DFT results

crystal & space group & system & method & remark & result & measured \\
\hline
hcp Re & P63/mmc & +2.4% biaxial strain in the (0001) plane & EAM (force field) & - & cell volume per atom 15.2 Å³ per atom & unstrained Re (P63/mmc): volume = 14.71 Å³/atom (diffraction) \\
AlB2-type hafnium diboride & P6/mmm & - & AM05 & - & near-Fermi-level density of states (DOS, window half-width ≈ 0.2 eV) 0.101 states/eV per atom & - \\
antifluorite Na2Se & Fm-3m & - & PBEsol & without LO-TO splitting & ω_max(Γ) 176 1/cm & - \\
AlB2-type titanium diboride & - & -2.4% uniaxial strain along [1-100] & PBEsol & - & lattice constant a 2.965 Å; lattice constant c 3.202 Å; crystal density 4.674 g/cm^3; average nearest-neighbor distance ⟨dNN⟩ 1.916 Å; smallest first-neighbour distance of titanium 2.333 Å; longest Ti–neighbour distance in the first coordination sphere 2.361 Å & unstrained TiB2 (P6/mmm): density = 4.5 g/cm³ (pore-free); unstrained TiB2 (hexagonal, P6/mmm): a = 3.028 Å \\
GaScAl2N4 & R-3m & - & PBEsol & - & electron band mass 0.46 m₀ & - \\
Na2O & Fm-3m & - & PBE & - & polycrystalline Poisson's ratio ν (Hill average) 0.229; longitudinal sound velocity vl (polycrystalline) 6.055 km/s; transverse elastic wave velocity in the polycrystal 3.590 km/s; Debye temperature from elastic constants 483.3 K & - \\
TaMoCO & P3m1 & on the lattice of TaMoCN & RPBE & - & near-Fermi-level density of states (DOS, window half-width ≈ 0.2 eV) 0.514 states/eV per atom; mean Fermi velocity ⟨vF⟩ 4.057 10⁵ m/s & - \\
carobbiite (potassium fluoride) & - & - & PBE & - & calculated lowest direct band-gap energy E_dir 5.952 eV & band gap = 10.9 eV (rocksalt, 80 K, direct, Γ15(3/2)-Γ1 interband threshold, optical absorption) \\
wurtzite BeO & P63mc & -1% biaxial strain in the (0001) plane & PBEsol & - & VRH shear modulus G 157.5 GPa; Hill Young's modulus EH 385.5 GPa; C11 464.9 GPa; C12 144.2 GPa; C13 94.67 GPa & unstrained BeO (P63mc): Young's modulus = 400 GPa (ceramic, hot-pressed); unstrained BeO (bromellite, P63mc): C13 = 88.4 GPa (single crystal); unstrained BeO (wurtzite, P63mc): shear modulus = 167 GPa, C11 = 460.6 GPa (single crystal, 298 K, adiabatic), C12 = 126.5 GPa (single crystal, 298 K, adiabatic) \\
trilithium bismuthide & Fm-3m & on the lattice of Li3Sb & rev-vdW-DF2 & - & calculated bandgap energy 0.40 eV & unstrained Li3Bi (Fm-3m): band gap = 0.7 eV (thermal gap) \\
B2AsSb & P-4m2 & - & PBEsol & - & lowest zone-center optical phonon frequency (negative if imaginary) 153.5 1/cm; lattice thermal conductivity at 300 K, averaged over x, y and z 290.1 W m-1 K-1; lattice thermal conductivity perpendicular to the c axis at 300 K 335.1 W m-1 K-1; c-axis component of the lattice thermal conductivity tensor at 300 K 200.2 W m-1 K-1; average lattice thermal conductivity of the isotopically pure crystal at 300 K 379.4 W m-1 K-1 & - \\
ordered Mg0.5Zn0.5Te & P-4m2 & +0.5% biaxial strain in the (001) plane & PBEsol & - & (001) out-of-plane strain -0.604 % & - \\